formula; space group; system; functional; remark; mean atomic volume [Å³ per atom]; lab value
Li₂CaPbCl₆; R3, rhombohedral; uniaxially strained by -1.5% along [0001]; PBEsol; -; 23.1; -
Pt₉AuSn₂; P4/mmm, tetragonal; (001)-plane biaxial strain: +3%; PBEsol; -; 16.1; -
Pd2CuSn4; C2/m; -; MACE-MPA-0 (machine-learned potential); -; 21.4; -
Ni₆Zn₂N; P4/mmm, tetragonal; -; r2SCAN-L; -; 10.9; -
ordered Cs₀.₂₅Li₀.₇₅TaO₃; Im3̄, cubic; -; SevenNet-l3i5 (machine-learned potential); -; 11.9; -
C₆H₄Br₂O₂Se; Pc, monoclinic; -; HSE06+D3(BJ); -; 13.8; volume 13.96 Å³/atom (120 K, diffraction)
Cu4CdHgBr8; Amm2; -; LDA; -; 24.7; -
ZnNi₅; Cmmm, orthorhombic; uniaxially strained by +3% along [100]; PET-OMat-S (machine-learned potential); -; 11.2; -
MoCr₄In; F4̄3m, cubic; -; PET-OMat-S (machine-learned potential); -; 13.7; -
Cd₂FeHgTe₄; Pmm2, orthorhombic; uniaxially strained by +0.75% along [010]; PBEsol; -; 32.0; -
ordered Mg₀.₅Cd₀.₅S; P3m1, trigonal; -; r2SCAN; -; 24.0; -
MnO3Cl; Cmc21; -; LDA; doubtful: it relaxed to a cell whose proportions differ from the given one's by over 8%; 14.3; -
MgNi2O3; Immm; -; PBEsol; -; 9.0; -
Ta₃Si; I4̄, tetragonal; -; r2SCAN+SOC; -; 16.8; -
HfTa₂W₈; C2/m, monoclinic; -; HSE06; -; 16.5; -
KLi₂InF₆; R3̄, rhombohedral; -; HSE06; -; 15.2; -
Zr₃PdSi₃; C2/m, monoclinic; -; PET-OMAD-S (machine-learned potential); -; 16.9; -
Si; Ia3̄, cubic; uniaxially strained by -3% along [110]; TM; -; 17.4; unstrained Si (Ia-3): volume 18.26 Å³/atom (diffraction)
ordered Mg₀.₈Zn₀.₂Se₀.₂Te₀.₈; Cm, monoclinic; (001)-plane biaxial strain: +2.25%; PBEsol; -; 31.3; -
InAl₂C; P6₃/mmc, hexagonal; 4 GPa; r2SCAN; -; 14.2; -
Bi₂Se₂S; R3m, rhombohedral; -; LDA; -; 26.1; -
Sr2MgPd4Sb3; P-4m2; +1.2% biaxial strain in the (100) plane; r2SCAN; -; 23.1; -
Y₃PdZn₂Al₃; P6̄2m, hexagonal; -; r2SCAN; -; 20.1; -
YAu; Cmcm, orthorhombic; -; HSE06; -; 23.9; YAu (Pm-3m): volume 22.54 Å³/atom (diffraction)